We ran rVV10 on NbW2Se6 (Cm) and found that its density of states within about 0.2 eV of the Fermi level is 0.435 states/eV per atom. When Nb5Ir (Cmmm) (at 12 GPa) is calculated with MS2, the density of states within about 0.2 eV of the Fermi level is 0.557 states/eV per atom. When MnFe3Ga4 (P4/mmm) is calculated with rMS-RPBEl, the density of states within about 0.2 eV of the Fermi level is 0.686 states/eV per atom, the spin polarisation near the Fermi level is -56.49 % and the largest spin moment on one atom is 2.525 μB. When Y2AsBi (P4/mmm, #123) (at the lattice parameters of Y2AsSb) is calculated with LDA, the density of states within about 0.2 eV of the Fermi level is 0.118 states/eV per atom. When Co2B (dicobalt boride) (I4/mcm, #140) (+1% strain along the [110] axis, no transverse cell relaxation) is calculated with HSE06 (remark: doubtful: the cells may differ in a second way, such as a distortion that only some of them made, so their differences needn't come from the stated change), the density of states within about 0.2 eV of the Fermi level is 0.168 states/eV per atom, the spin polarisation near the Fermi level is 3.82 %, the largest spin moment on one atom is 1.698 μB, the energy relative to the unstrained cell is 0.636 meV/atom and the uniaxial stress, positive in tension is 4.400 GPa. In the lab, unstrained Co2B (I4/mcm) shows an ordered moment of 0.81 μB (single crystal, for Co, magnetometry). When Pt4Rh (I4/m) is calculated with optPBE-vdW, the density of states within about 0.2 eV of the Fermi level is 1.995 states/eV per atom. We ran HSE06 on Ni5Co2Sn (I4/mmm) and found that its density of states within about 0.2 eV of the Fermi level is 0.371 states/eV per atom, its spin polarisation near the Fermi level is -35.88 % and its largest spin moment on one atom is 2.265 μB. When SrSnS3 (Pm-3m, #221) is calculated with PBEsol, the density of states within about 0.2 eV of the Fermi level is 0.426 states/eV per atom, the shear modulus (Hill average) is 28.37 GPa, the Young's modulus (Hill average) is 73.85 GPa, the elastic constant C11 is 128.0 GPa, the elastic constant C12 is 28.93 GPa and the elastic constant C44 is 19.19 GPa. We ran HSE06 on BaAu2AlSn (P4/nmm) (at 2 GPa) and found that its density of states within about 0.2 eV of the Fermi level is 0.392 states/eV per atom. When AuCu3Sn4 (P-3m1, #164) (+1% strain along the [11-20] axis, no transverse cell relaxation) is calculated with PBEsol, the density of states within about 0.2 eV of the Fermi level is 0.328 states/eV per atom, the energy relative to the unstrained cell is 0.561 meV/atom and the uniaxial stress, positive in tension is 1.164 GPa. We ran OFR2 on KAgCl3 (R-3c, #167) ((0001) in-plane biaxial strain of -1.6%) and found that its density of states within about 0.2 eV of the Fermi level is 0.265 states/eV per atom. When Rh3PtAl4 (R-3m, #166) is calculated with PBEsol, the density of states within about 0.2 eV of the Fermi level is 0.660 states/eV per atom.